DFT results

Calculations on NiCoSi$_4$ [P4/mmm] with PET-OMat-S (machine-learned potential) yield an atomic volume of 12.9 Å3/atom.

Calculations on Mo$_2$SSe$_3$ [P3m1] with GFN1-xTB (tight binding) (remark: doubtful: it relaxed to a cell whose proportions differ from the given one's by over 8%) yield an atomic volume of 19.6 Å3/atom.

With PET-OMat-S (machine-learned potential), we obtain for GaIn$_2$As$_3$ [I$\bar{4}$m2] an atomic volume of 27.7 Å3/atom.

With DFT (PBEsol), we obtain for Th$_2$P$_2$SeS [P4mm] (1/1 superlattice) an atomic volume of 21.6 Å3/atom.

With DFT (r2SCAN), we obtain for CuAu-ordered GaInSb$_2$ (1/1 superlattice) an atomic volume of 32.0 Å3/atom.

Calculations on LiSc [P4/mmm] (3 + 3 superlattice) with DFT (LDA) yield an atomic volume of 20.2 Å3/atom.

With DFT (r2SCAN), we obtain for SiGe [I$\bar{4}$m2] (3/3 superlattice) an atomic volume of 21.4 Å3/atom.

Calculations on MnSnNP [P3m1] with DFT (PBEsol) yield an atomic volume of 16.0 Å3/atom.

With rigid-ion Morse (force field), we obtain for MgSnO3 [Cm] an atomic volume of 11.2 Å3/atom.

With DFT (PBEsol), we obtain for Pt2S2SeTe [Pm] an atomic volume of 19.3 Å3/atom.

With SevenNet-0 (machine-learned potential), we obtain for Nb$_5$TaC$_3$N$_3$ [P31m] (1/1 superlattice) an atomic volume of 11.2 Å3/atom.

With MACE-MPA-0 (machine-learned potential), we obtain for IrRu [P4/mmm] (3/3 superlattice) an atomic volume of 14.2 Å3/atom.

Calculations on Al2AsP [Pmmn] (4 + 4 superlattice) with GFN1-xTB (tight binding) yield an atomic volume of 16.8 Å3/atom.

Calculations on hcp Li with MEAM (force field) yield an atomic volume of 21.3 Å3/atom. In the lab, it shows a volume of 21.34 Å³/atom (78 K, diffraction).

With DFT (LDA), we obtain for CuSrBaO$_2$Br [R3m] (1/1 superlattice) an atomic volume of 22.7 Å3/atom.

With PBE+D3(BJ), we obtain for 2H-WSe$_2$ [P6$_3$/mmc] an atomic volume of 19.8 Å3/atom. Experiment gives WSe2 (P63/mmc) a volume of 20.15 Å³/atom (diffraction).

With EAM (force field), we obtain for Cu$_2$Au [P$\bar{3}$m1] an atomic volume of 13.9 Å3/atom.

Calculations on rutile TiO$_2$ with DFT (r2SCAN) yield an atomic volume of 10.5 Å3/atom. When TiO2 (P42/mnm) is measured, the volume is 10.39 Å³/atom (300 K, diffraction).

Calculations on Ni$_3$Pt$_3$CoMn [Pmmm] (2/2 superlattice) with DFT (PBEsol) yield an atomic volume of 12.5 Å3/atom.

Calculations on ZrHfSiGeO$_8$ [P2] (2/2 superlattice) with DFT (PBEsol) yield an atomic volume of 10.0 Å3/atom.

With MACE-MPA-0 (machine-learned potential), we obtain for Au [I4/mmm] an atomic volume of 18.2 Å3/atom. As measured, Au (Fm-3m) has a volume of 16.96 Å³/atom (diffraction).

With vdW-DF-cx, we obtain for AgCuTa$_2$S$_4$ [P3m1] (1/1 superlattice) an atomic volume of 16.9 Å3/atom.

Calculations on MnFeS2O8 [Amm2] (2 + 2 superlattice) with MACE-MPA-0 (machine-learned potential) yield an atomic volume of 12.7 Å3/atom.

With MACE-MPA-0 (machine-learned potential), we obtain for TiHfO$_4$ [P$\bar{4}$2$_1$m] (2/2 superlattice) an atomic volume of 11.7 Å3/atom.

With MACE-MPA-0 (machine-learned potential), we obtain for CuCo [P$\bar{3}$m1] an atomic volume of 11.4 Å3/atom.

With DFT (PBEsol), we obtain for LaCa [P4/mmm] (3/3 superlattice) an atomic volume of 37.1 Å3/atom.

With DFT (PBE), we obtain for Pd$_2$AuAgLi$_2$O$_4$ [Pmm2] (1/1 superlattice) an atomic volume of 12.9 Å3/atom.

Calculations on GaAl$_2$P$_2$As [Imm2] with MS2 yield an atomic volume of 21.3 Å3/atom.

With DFT (PBE), we obtain for Zr$_4$CN$_3$ [C2/m] an atomic volume of 12.4 Å3/atom.

With DFT (PBEsol), we obtain for Hf$_2$SiGeO$_8$ [Cmmm] (1/1 superlattice) an atomic volume of 10.5 Å3/atom.

With PET-MAD-S 1.6 (machine-learned potential), we obtain for Mo$_2$Ta [Fmmm] an atomic volume of 16.4 Å3/atom.

With DFT (PBEsol), we obtain for AlGaSb$_2$ [Cm] an atomic volume of 29.0 Å3/atom.